DFT results

TiW₇ (101) [P4/mmm, No. 123] | r²SCAN | surface energy: 3.7 J/m²
Ca₃Mo₂O₇ [Cmc2₁, No. 36] | r²SCAN | largest altermagnetic splitting: 0.07 eV | mean altermagnetic splitting: 0.016 eV | lead of the best altermagnetic order over the best other: 0.0 meV per magnetic atom
ordered In₀.₅Al₀.₅Sb [I4̄2d, No. 122] | r2SCAN+rVV10 | bulk modulus: 52 GPa
Ba₂Cs₂O₃ [R3̄m, No. 166] | r2SCAN+rVV10 | shear modulus: 14 GPa | Young's modulus: 36 GPa
tI32-BaGe₃ | r²SCAN | density: 5.99 g/cm³ | energy above competing phases: 142 meV/atom | cohesive energy: 3.75 eV/atom | states at Fermi level: 0.39 per eV per atom
cotunnite-type CaH₂ [Pnma, No. 62] | r2SCAN+rVV10 | volume: 12 Å³ per atom [measured: volume = 11.98 Å³/atom (diffraction)]
antiperovskite InNSc₃ [Pm3̄m, No. 221], compare: mixture | PBEsol against the same mixture relaxed again | energy in PBEsol above the mixture of its competing phases: -149 meV per atom
FeIr₅ (131) [Cmmm, No. 65] | r2SCAN+rVV10 | work function: 5.4 eV